HSE06+D3 run on BaHgSiTe4 [I-4, No. 82] finished: net magnetic moment μ = 0.00 μB/atom
r²SCAN+rVV10 run on Cs4Au3PH2 [Amm2, No. 38] finished: net magnetic moment μ = 0.00 μB/atom
HSE06 hybrid DFT run on SiAsH [R3c, No. 161] finished: theoretical electronic band gap = 2.73 eV
r2SCAN meta-GGA run on LiGd5Tl2N2 [P4/mmm, No. 123] finished: formation energy from the elements = -0.97 eV per atom
DFT (PBEsol) run on LiAgS [Cmme] finished: formation energy from the elements = -0.69 eV per atom
r2SCAN meta-GGA run on Ti2Rh4AlGe [P4/nmm] finished: average volume per atom = 14.1 A^3/atom
r2SCAN meta-GGA run on EuCuSn2 [Cmcm] finished: incompressibility = 57 GPa
r2SCAN meta-GGA run on Ca4U2O9 [P3c1, No. 158] finished: net magnetic moment μ = 0.00 μB/atom
r²SCAN+rVV10 run on ReNF3 [I-4, No. 82] finished: theoretical density = 6.05 g cm⁻³, energy of cohesion = 4.83 eV per atom
rev-vdW-DF2 run on InSbS3 [Pnma, No. 62] finished: average volume per atom = 23.8 A^3/atom
r2SCAN meta-GGA run on scheelite-type BaMoO4 [I41/a] finished: theoretical electronic band gap = 4.49 eV; vs measured: optical gap 4.47 eV (scheelite, powder, ball-milled 30 min at 850 rpm, crystallite size 27 nm, UV-Vis absorption)
DFT (PBE) run on neodymium hexaboride [Pm-3m, No. 221] finished: formation energy from the elements = -0.47 eV per atom; vs measured: formation enthalpy -327 kJ/mol, or -0.484 eV per atom (at 298 K)
r2SCAN meta-GGA run on Fe4RuRh3 [P4/mmm] finished: maximum atomic magnetic moment μ_max = 3.45 μ_B, saturation magnetization = 1.96 T, abs((N_↑ − N_↓)/(N_↑ + N_↓)) at EF = 55 %, energy advantage of parallel spin alignment over the best alternative arrangement = 39.8 meV per magnetic atom
r²SCAN linear response run on K2MnCl5 [P4/mmm, No. 123], transition: Néel finished: paramagnetic Curie temperature θp from linear-response theory = -262 K, linear-response magnon bandwidth W = 38 meV, magnon velocity vm calculated by the linear-response method = 27.8 km/s
r2SCAN meta-GGA run on RbNaCoO(PO4) [P2_1/m, No. 11] finished: average volume per atom = 16.0 A^3/atom
DFT (PBE) run on pyrite-type silicon diphosphide finished: net magnetic moment μ = 0.00 μB/atom